Calculated properties

r2SCAN run on Ti2Al in P63/mmc finished: bulk elastic modulus = 122 GPa
r2SCAN run on chalcopyrite CaGeN2(110) slab finished: semilocal EA = 1.20 eV, semilocal ionisation potential IP = E_vac − E_V = 4.52 eV
r2SCAN run on La5Si3(11-22) slab in P63/mcm, #193 finished: surface energy per unit area = 0.86 J m-2
r2SCAN run on ScNi2Ge in P63/mmc, #194 finished: rigidity modulus = 73 GPa, Young's modulus (Y) = 188 GPa
r2SCAN run on Ce2NiN3 in Immm finished: magnetic moment per atom = 0.00 μB/atom
r2SCAN+rVV10 run on Sr2HfS4 in Pbca, no spin finished: enthalpy of formation = -2.17 eV per atom
r2SCAN run on Li2SrSiO4 in P3121 finished: computed bandgap = 5.38 eV
LDA run on Heusler Ni2ZrGa in Fm-3m, #225 finished: volume per atom = 13.3 Å³ per atom; vs expt.: volume 14.21 Å³/atom (diffraction)